DFT results

KCaAs (P4/nmm, No. 129) was studied in hybrid DFT (HSE06), where its calculated least direct gap equals 2.34 eV and its calculated band gap with spin-orbit coupling equals 2.13 eV. Within hybrid DFT (HSE06), LiPa3O8 (C2) is found to have a calculated least direct gap of 4.90 eV, a density of 8.99 g/cm³ and an energy above competing phases of 5 meV/atom. Within hybrid DFT (HSE06), rhombohedral Sb2Se3 (R-3m) is found to have a calculated least direct gap of 0.32 eV. Experiment gives Sb2Se3 (Pnma) a smallest direct gap of 1.22 eV. Within r2SCANh, SrCu2SiSe4 (I222, No. 23) is found to have a calculated least direct gap of 1.32 eV, a density of 4.92 g/cm³ and an energy above competing phases of 40 meV/atom. Within hybrid DFT (HSE06), AgV2O6 (P-1, No. 2) is found to have a calculated least direct gap of 2.56 eV, a density of 4.03 g/cm³ and an energy above competing phases of 53 meV/atom. Cd3ZnS4 (P-43m, No. 215) was studied in hybrid DFT (HSE06), where its calculated least direct gap equals 2.31 eV, its calculated band gap with spin-orbit coupling equals 2.28 eV, its density equals 4.59 g/cm³ and its energy above competing phases equals 13 meV/atom. Ag2CuAsSe4 (I-4, No. 82) was studied in hybrid DFT (HSE06), where its calculated least direct gap equals 0.41 eV and its calculated band gap with spin-orbit coupling equals 0.35 eV. Sc2O2S (P63/mmc, No. 194) was studied in r2SCAN+rVV10, where its calculated least direct gap equals 3.10 eV. Within hybrid DFT (HSE06), Ba2Ca2Bi2S (I4/mmm, No. 139) is found to have a calculated least direct gap of 0.99 eV and a calculated band gap with spin-orbit coupling of 0.42 eV. Within hybrid DFT (HSE06), Ba3CaP2Br2 (Cm, No. 8) is found to have a calculated least direct gap of 2.06 eV and a calculated band gap with spin-orbit coupling of 2.02 eV. BiInTeO6 (P-31c, No. 163) was studied in DFT (r2SCAN), where its calculated least direct gap equals 2.97 eV. Within hybrid DFT (HSE06), Tl2Te3 (C2/c, No. 15) is found to have a calculated least direct gap of 1.10 eV. As measured, Tl2Te3 (C2/c) has a band gap of 0.7 eV. Within hybrid DFT (HSE06), Cd3In2S6 (P3m1, No. 156) is found to have a calculated least direct gap of 1.48 eV. monoclinic Ga2S3 was studied in DFT (r2SCAN), where its calculated least direct gap equals 2.44 eV. When it is measured, the band gap is 3.4 eV. BaBi2Ta2O9 (I4/mmm) was studied in hybrid DFT (HSE06), where its calculated least direct gap equals 3.89 eV and its calculated band gap with spin-orbit coupling equals 3.06 eV. Mg2TiSn(SO4)6 (R3, No. 146) was studied in r2SCANh, where its calculated least direct gap equals 3.98 eV, its calculated band gap with spin-orbit coupling equals 3.92 eV, its density equals 2.91 g/cm³ and its energy above competing phases equals 3 meV/atom. Bi2O2Te (I4/mmm) was studied in hybrid DFT (HSE06), where its calculated least direct gap equals 1.72 eV. Within hybrid DFT (HSE06), Sr4CaO5 (I4/m, No. 87) is found to have a calculated least direct gap of 4.97 eV and a calculated band gap with spin-orbit coupling of 4.86 eV. Within hybrid DFT (HSE06), SrCaAl4O8 (P21) is found to have a calculated least direct gap of 6.05 eV. Sr3WO6 (P21/c) was studied in hybrid DFT (HSE06), where its calculated least direct gap equals 4.79 eV, its calculated band gap with spin-orbit coupling equals 4.56 eV, its density equals 6.13 g/cm³ and its energy above competing phases equals -35 meV/atom. Within hybrid DFT (HSE06), In2TeS2 (I41md) is found to have a calculated least direct gap of 2.51 eV. Within hybrid DFT (HSE06), Na2UTe2O10 (C2/m, No. 12) is found to have a calculated least direct gap of 4.07 eV. BiAsTeSe2 (R3m, No. 160) was studied in hybrid DFT (HSE06), where its calculated least direct gap equals 0.51 eV. Cs2AgBiBr6 (Fm-3m) was studied in hybrid DFT (HSE06), where its calculated least direct gap equals 3.19 eV. When Cs2AgBiBr6 (Fm-3m) is measured, the smallest direct gap is 2.5 eV (film, optical absorption). ThTi2O6 (C2/m, No. 12) was studied in hybrid DFT (HSE06), where its calculated least direct gap equals 4.99 eV, its density equals 6.11 g/cm³ and its energy above competing phases equals -2 meV/atom. In experiments on it, the density is 6.08 g/cm³ (synthetic, solid-state reaction at 1610 C, X-ray diffraction). Na2SO3 (P-3, No. 147) was studied in hybrid DFT (HSE06), where its calculated least direct gap equals 6.72 eV, its density equals 2.62 g/cm³ and its energy above competing phases equals 81 meV/atom. In experiments on Na2SO3 (P-3), the density is 2.63 g/cm³ (288 to 298 K). La7Ta3W4O30 (R3, No. 146) was studied in hybrid DFT (HSE06), where its calculated least direct gap equals 4.85 eV and its calculated band gap with spin-orbit coupling equals 4.71 eV. Within hybrid DFT (HSE06), K4MgF6 (R-3c) is found to have a calculated least direct gap of 8.47 eV. Within hybrid DFT (HSE06), La2CdO4 (Fd-3m, No. 227) is found to have a calculated least direct gap of 3.60 eV, a calculated band gap with spin-orbit coupling of 3.33 eV, a density of 5.95 g/cm³ and an energy above competing phases of 177 meV/atom. Within SCAN, Ba2Ag2Te3 (R-3m, No. 166) is found to have a calculated least direct gap of 1.53 eV and a calculated band gap with spin-orbit coupling of 1.32 eV. Within hybrid DFT (HSE06), MgZn2Se3 (Cc, No. 9) is found to have a calculated least direct gap of 2.73 eV, a calculated band gap with spin-orbit coupling of 2.60 eV, a density of 4.48 g/cm³ and an energy above competing phases of 11 meV/atom. Within hybrid DFT (HSE06), Sr2OSe (P4/nmm) is found to have a calculated least direct gap of 3.42 eV.